First-principles data

TlSrI3 [Cmcm] by AM05 -> mean electron effective mass 0.48 electron masses
aluminum indium scandium oxide AlInSc$_{2}$O$_{6}$ [Cm, No. 8] by SCAN (remark: doubtful: it includes the strain energy of another functional's geometry) -> energy of mixing from InScO3 and AlScO3 in the C2/m structure 80.94 meV/atom
Hf$_{2}$TiSiO$_{8}$ [I$\bar{4}$m2, No. 119] by LDA -> theoretical band gap 3.74 eV
Ti-Cu-Al compound TiCuAl$_{2}$ [Pmn2$_{1}$, No. 31], (100) face, film 4.1 angstroms in thickness by PBE -> density of states within about 0.2 eV of the Fermi level 0.889 states/eV per atom
Au2Ag [Immm], (010) surface, 8.2 Å film by PW91 -> work function 4.68 eV
Heusler CuAuZn2 [Fm-3m] by PET-OMAD-S (machine-learned potential) -> volume 13.9 Å³ per atom [experiment: volume = 14.26 Å³/atom (diffraction)]
LuSc$_{3}$Ga$_{2}$Al$_{2}$O$_{12}$ [R3, No. 146] by PBE -> elastic constant C44 73.99 GPa, highest zone-centre vibration of the computed cell 681.8 cm⁻¹
indium aluminum phosphide InAl$_{2}$P$_{3}$ [Imm2, No. 44], (010) face, film 17.8 angstroms in thickness by PET-OMAD-S+D3(BJ) (machine-learned potential) -> surface energy 1.28 J/m²
Li8SeS3O16 [P1] by PBEsol -> formation energy -1.86 eV per atom
In3Al2P4As [R3m], (11-20) surface, 4.0 Å film by LDA -> theoretical smallest direct gap 1.985 eV
C15 TaCo$_{2}$, Mo atom occupying a Ta lattice site, dopant: Mo, 25% by RPBE -> density of states within about 0.4 eV of the Fermi level 1.528 states/eV per atom, spin polarisation near the Fermi level -12.01 %, largest spin moment on one atom 0.392 μB
Na-Bi compound NaBi$_{3}$ [P6$_{3}$/mmc, No. 194], (0001) face, film 5.6 angstroms in thickness by PBE+D3(BJ) -> work function 3.58 eV
Pb$_{2}$Sn$_{2}$SeS$_{5}$, two-dimensional structure by SCAN (remark: doubtful) -> electron affinity 6.63 eV
Al$_{8}$As$_{3}$PSb$_{4}$ [R3m, No. 160] by MACE-MPA-0 (machine-learned potential) -> volume 25.9 Å³ per atom
SnPb$_{4}$S$_{3}$Te$_{2}$ [Cm, No. 8], neutral Pb vacancy (site 1 of 4), supercell of 30 atoms by rev-vdW-DF2 -> theoretical widest gap near the Fermi level 0.426 eV, theoretical gap between filled and empty levels 0.067 eV
tetragonal sodium borohydride (001) surface [P4$_{2}$/nmc, No. 137], film 11.6 angstroms in thickness by PBEsol -> surface energy 0.16 J/m²
Ruddlesden–Popper LiLaTiO$_{4}$ (100) surface, film 9.4 angstroms in thickness by HSE06+D3(BJ)-ATM -> ionization potential 5.83 eV
titanium niobium carbide TiNbC$_{2}$ [R$\bar{3}$m, No. 166], neutral antisite Ti on the Nb sublattice, 28-atom simulation cell, with respect to the elemental phases by MACE-MPA-0 (machine-learned potential) -> formation energy -0.67 eV
MnP-type palladium monosilicide (100) surface, film 5.5 angstroms in thickness by PBEsol -> mean distance to the nearest neighbour 2.393 Å, distance between the film's outermost nuclei 4.426 Å, shortest distance between two atoms 2.392 Å
rocksalt tin telluride, Ge atom occupying a Sn lattice site, on 1 of 16 sublattice sites by r2SCAN (remark: doubtful: the cells may differ in a second way, such as a distortion that only some of them made, so their differences needn't come from the stated change) -> lattice constant a 6.393 Å, mean distance from the doped site to its 6 nearest neighbours 3.152 Å, change in volume per atom 1.017 %
Na2NBr [P-6m2], neutral Na vacancy (next to 6 Br), 32-atom cell, from the pure elements by PBEsol -> formation energy 0.77 eV
Ge$_{3}$Si [Cm, No. 8], neutral Ge vacancy (site 1 of 9), 36-atom simulation cell, Si-rich chemical potentials by MACE-MPA-0 (machine-learned potential) -> formation energy 1.85 eV
HfSeTe [P3m1, No. 156], Bi atom occupying a Se lattice site, on 1 of 9 sublattice sites by LDA (remark: doubtful: it includes the strain energy of another functional's geometry) -> substitution energy 2.39 eV
Sb$_{4}$S$_{3}$Te$_{3}$ [Cm, No. 8], neutral S vacancy (site 2 of 3), 30-atom simulation cell, with respect to the elemental phases by LDA (remark: doubtful: it includes the strain energy of another functional's geometry) -> formation energy 2.25 eV
gallium aluminum oxide Ga$_{3}$AlO$_{6}$ [Cm, No. 8], neutral O vacancy (site 5 of 6), supercell of 30 atoms by HSE06@PBE -> theoretical widest gap near the Fermi level 3.599 eV, theoretical gap between filled and empty levels 3.599 eV [experiment: Al0.5Ga1.5O3 (alloy, monoclinic beta, C2/m): band gap = 5.15 eV (film, XPS energy loss onset)]
t-tellurium (10$\bar{1}$1) surface, film 12.6 angstroms in thickness by rSCAN (remark: doubtful: it includes the strain energy of another functional's geometry) -> surface energy 0.32 J/m²
In$_{2}$PAs [Pm, No. 6] by PBEsol -> lattice constant a 7.312 Å, lattice constant b 4.223 Å, lattice constant c 10.35 Å
Cr2Si2Te5S, sheet by HSE06 (remark: doubtful) -> electron affinity 4.47 eV
3R-MoS2 [R3m] by optB88-vdW -> formation energy -1.15 eV per atom [experiment: MoS2 (P63/mmc): formation enthalpy = -275.31 kJ/mol, or -0.95112 eV/atom (298 K)]
Mg$_{6}$Zn$_{2}$Te$_{7}$Se [Imm2, No. 44] by PET-OMAD-S (machine-learned potential) -> formation energy -0.69 eV per atom
K2PtC2, (11-20) film, about 10 Å thick (on the ordered crystal's own axes), with Cs for the outermost K by HSE06@PBE -> theoretical band gap 1.71 eV
tin germanide SnGe [P6$_{3}$mc, No. 186], (10$\bar{1}$0) face, H-terminated 3.7 Å slab by LDA -> surface energy relative to the bulk and H2 molecules 0.300 J/m²